Computed values

DFT-PBEsol predicts that WVN₂ (Pmm2) has a transverse acoustic velocity vT in polycrystalline form of 4.574 km/s and a θD from the mean sound velocity of 718.1 K. Experiment gives unstrained PdCu3 (α', ordered Cu3Au type, Pm-3m) a = 3.662 Å. DFT-r2SCAN predicts that L12 PdCu₃ (biaxial ε∥ = -1%, (111) plane) has an a of 3.659 Å, a density ρ of 10.07 g/cm3, an average nearest-neighbor distance of 2.571 Å, a shortest Cu–X distance (X in the first shell) of 2.571 Å, a d_max from Cu to its first coordination shell of 2.603 Å and a (111) out-of-plane strain of 0.814 %. PET-OMat-S (machine-learned potential) gives K₄CdP₂ (R-3m) a volume of 36.8 A^3/atom. In experiments on GaPO4 (P3121), the volume is 12.60 Å³/atom (173 K, diffraction). PET-MAD-S 1.6 (machine-learned potential) gives GaPO4 (I-4) a volume of 14.8 A^3/atom. GFN1-xTB (tight binding) gives SnSi2 (I4/mmm) (-1.5% biaxial strain in the (110) plane) a strain energy of 4.714 meV atom⁻¹ and an average in-plane normal stress (+ tensile, − compressive) of -3.766 GPa. DFT (LDA) predicts that K₂CdSiSe₄ (I-4) (+0.5% [110] uniaxial strain) has a calculated Eg^dir of 1.763 eV. DFT-r2SCAN gives Ga₂Al₂SiO₈ (Cm) (biaxial ε∥ = +0.75%, (001) plane) an electron band mass of 0.38 m_0. MACE-MPA-0 (machine-learned potential) gives VNbC2 (P-6m2) (-4.5% biaxial strain in the (0001) plane) a volume of 10.0 A^3/atom. DFT-PBEsol predicts that KLaIrO₄ (I4mm) has a DOS within ~0.2 eV of EF of 0.541 states/eV per atom. vdW-DF-cx predicts that BaSnHf2O6 (P4/mmm) (remark: doubtful) has an electron band mass of 0.86 m_0. DFT (LDA) gives RuRhCo2 (P3m1) (-1.5% biaxial strain in the (0001) plane) a volume of 11.5 A^3/atom. DFT-PBEsol predicts that NbVWSe₈ (Cm) has a DOS within ~0.4 eV of EF of 0.327 states/eV per atom. DFT-r2SCAN gives Ni3In2Sb2 (C2/m) (+3% biaxial strain in the (001) plane, other dimensions held) an average nearest-neighbor distance of 2.602 Å, a shortest Ni–X distance (X in the first shell) of 2.548 Å and a d_max from Ni to its first coordination shell of 3.024 Å. PET-OMAD-S+D3(BJ) (machine-learned potential) predicts that Mo₂SSe₃ (P3m1) has a volume of 18.0 A^3/atom. r2SCAN+D3(BJ)-ATM predicts that Sn₃Ge₃As₈ (R-3m) has a volume of 24.2 A^3/atom. DFT (LDA) predicts that CoAu2Ag (Pmm2) (+1% biaxial strain in the (001) plane) has a net spin moment of 0.44 μB per atom. DFT-PBE predicts that CePbAl₂O₆ (R32) (biaxial ε∥ = -2.4%, (0001) plane) has a mh* (harmonic average over directions) of 1.606 m_0, a strain energy of 17.52 meV atom⁻¹ and an average in-plane normal stress (+ tensile, − compressive) of -10.52 GPa. DFT-r2SCAN gives Hg2STe (R3m) a DOS within ~0.2 eV of EF of 0.063 states/eV per atom. vdW-DF gives Ta₂NbN₃ (P-62c) (remark: doubtful: it includes the strain energy of another functional's geometry) an enthalpy of formation of -1.33 eV/atom. GLLB-SC gives Mg₂Zn₄S₃Te₃ (P3m1) a calculated Eg^dir of 1.448 eV. DFT-r2SCAN predicts that Ta₃NbO₁₀ (Pmm2) (+4.5% [001] uniaxial strain, lateral dimensions fixed) has an average nearest-neighbor distance of 1.923 Å, a shortest Ta–X distance (X in the first shell) of 1.922 Å and a d_max from Ta to its first coordination shell of 2.586 Å. DFT-PBEsol predicts that Li5AgO2S (P4/mmm) has a lowest optical-branch frequency at the BZ center (negative for an imaginary mode) of 114.9 1/cm and an average high-frequency dielectric constant of 4.170. DFT-PBEsol gives zuktamrurite (iron diphosphide) (biaxial ε∥ = +4.5%, (001) plane) a volume of 13.2 A^3/atom. As measured, Sb2Se3 (Pnma) has a highest zone-centre phonon of 213 cm⁻¹ (at 300 K, by Raman spectroscopy, on a single crystal). DFT (LDA) gives rhombohedral Sb2Se3 (R-3m) (remark: without LO-TO splitting) a highest optical phonon frequency at Γ of 207 1/cm.